First-principles data

We ran DFT (PBEsol) on HfTa2Nb2(10-10) surface [R-3m] (10.9 Å slab) and found that its work function is 3.81 eV.

When the (110) surface of Co3Cu2Al8 [Cmmm] (6.5 Å film) is calculated with DFT (PBEsol), the work function is 4.25 eV.

When Ru5Ni3(11-20) surface [P-6m2] (5.3 Å slab) is calculated with r2SCAN+rVV10, the work function is 4.49 eV.

When Ti3GaC(101) surface [P4/mbm] (11.8 Å slab) is calculated with hybrid DFT (HSE06), the work function is 3.33 eV.

When the (11-20) surface of SmPdP [P63/mmc] (6.2 Å film) is calculated with DFT (PBEsol), the work function is 3.91 eV.

When a (100) film of V3Mo (about 9 Å thick ({100} on the underlying cubic axes), with Nb for the outermost V) is calculated with DFT (r2SCAN), the work function is 4.16 eV.

We ran DFT (r2SCAN) on the (100) surface of AgF3 [Pnma] (8.6 Å film) and found that its work function is 8.85 eV.

When a (10-10) film of Ba5Ca (about 13 Å thick ({11-20} on the underlying hexagonal axes)) is calculated with SOGGA (remark: doubtful: the cells may differ in a second way, such as a distortion that only some of them made, so their differences needn't come from the stated change), the work function is 2.31 eV.

We ran SOGGA on a (101)-oriented film of Rh5Zn (~10 Å slab cut parallel to the {331} planes of the cubic parent structure) and found that its work function is 4.65 eV.

When a (100)-oriented film of YbCu2Si2 (approx. thickness 8 Å, Au instead of the outermost Cu) is calculated with DFT (PBEsol), the work function is 4.38 eV.

When a nanosheet of Ni5GaSe2 [I4/mmm] (N = 2 layers) is calculated with r2SCAN+rVV10, the work function is 4.92 eV.

We ran hybrid DFT (HSE06) on Pd3Te2(110) surface [Cmcm] (3.7 Å slab) and found that its work function is 4.78 eV.

When half-Heusler LiGaSi(110) surface (10.3 Å slab) is calculated with DFT (PBEsol) (remark: doubtful), the work function is 4.13 eV.

We ran DFT (r2SCAN) on a neutral vacancy on the Se sublattice (next to 2 Hf and 1 Zr) in a sheet of Hf2ZrSe6 (supercell size: 27 atoms) and found that its work function is 4.78 eV.

When Zr3Ti2TaN6(010) surface [C2/m] (4.7 Å slab) is calculated with DFT (PBEsol), the work function is 3.15 eV.

We ran hybrid DFT (HSE06) on a (311)-oriented film of PtAl2 (~7 Å thick) and found that its work function is 4.49 eV.

We ran SOGGA on Ti4GaC2S(11-20) surface [P-6m2] (7.8 Å slab) and found that its work function is 3.36 eV.

When the (001) surface of Hf2IrPd [C2/m] (13.3 Å film) is calculated with DFT (r2SCAN), the work function is 4.29 eV.

We ran DFT (PBEsol) on Fe2Pt2Ni3(001) surface [I4/mmm] (12.4 Å slab) and found that its work function is 4.60 eV.

We ran DFT (PBEsol) on Ti2RuNi2Al5(110) surface [P4/mmm] (6.2 Å slab) and found that its work function is 4.44 eV.

When HfTiNi2(11-20) surface [R-3m] (8.3 Å slab) is calculated with MGGAC, the work function is 4.03 eV.

When a (001)-oriented film of TaRh2 (~12 Å thick) is calculated with hybrid DFT (HSE06), the work function is 4.08 eV.

We ran DFT (PBEsol) on BaCuSn2(001) surface [Cmcm] (6.9 Å slab) and found that its work function is 3.77 eV.

When a nanosheet of AA-stacked graphite (C) (layer count 1) is calculated with DFT (r2SCAN) (remark: doubtful), the work function is 4.27 eV. Experiment gives C (monolayer graphene, P63/mmc) a work function of 4.62 eV (monolayer, photoemission low kinetic energy cutoff).

We ran DFT (r2SCAN) on a (100)-oriented film of Nb2In5 (~10 Å thick) and found that its work function is 4.19 eV.

When the (100) surface of TaNb2Si2 [P4/mbm] (13.4 Å film) is calculated with DFT (LDA), the work function is 4.52 eV.

When HfTi2C2N(11-20) surface [P3m1] (7.8 Å slab) is calculated with hybrid DFT (HSE06), the work function is 3.47 eV.

We ran hybrid DFT (HSE06) on LaRu2GeSi(100) surface [I4mm] (4.2 Å slab) and found that its work function is 4.05 eV.

When a nanosheet of HfZrSeTe3 [Cm] (N = 2 layers) is calculated with rVV10, the work function is 4.95 eV.

When InPd4Sb3(010) surface [Imm2] (16.8 Å slab) is calculated with DFT (r2SCAN), the work function is 4.89 eV.

When the (001) surface of PtAu5Cu6 [Immm] (11.8 Å film) is calculated with r2SCAN+SOC, the work function is 4.81 eV.

We ran r2SCAN+rVV10 on VCo4Al5(110) surface [P4/mmm] (5.9 Å slab) (remark: doubtful) and found that its work function is 4.79 eV.